Simulation summary

compound, space group, case, experiment, theory, remark, result
Al2AsSb, R3m, -, -, DFT (PBE), -, lattice constant a 4.231 Å; lattice constant c 20.76 Å; density 3.879 g/cm³; mean distance to the nearest neighbour 2.542 Å; shortest distance from Sb to its first shell of neighbours 2.637 Å; longest distance from Sb to its first shell of neighbours 2.689 Å
Ge2SbBiTe5, #156, -, -, HSE06@PBE, -, calculated band gap 0.7 eV
1T-PtSe2, -, +1% uniaxial strain along [0001], unstrained PtSe2 (P-3m1): volume 20.18 Å³/atom (diffraction), PBE+D3(BJ), -, volume 20 Å³ per atom
t-ZrO2, -, +4.5% shear strain between [001] and [100], "unstrained ZrO2 (tetragonal, P42/nmc): highest zone-centre phonon 648 cm⁻¹ (powder, Raman spectroscopy)", DFT (PBE), without LO-TO splitting, highest zone-center phonon frequency 627 cm⁻¹
Ge2MnSe4, -, nanosheet, -, DFT (PBEsol), -, net magnetic moment 0.4 μB per atom
Ga2B2N3P, Pmm2, -, -, DFT-LDA, -, formation energy -0.2 eV per atom
InGaSb2, #156, +2% biaxial strain in the (0001) plane, -, PET-OMat-S+D3(BJ) (machine-learned potential), -, "energy relative to the unstrained cell 7.124 meV/atom; mean in-plane stress, positive in tension 1.750 GPa"
Li2CdPd, #225, -, -, DFT (PBE), -, volume 15 Å³ per atom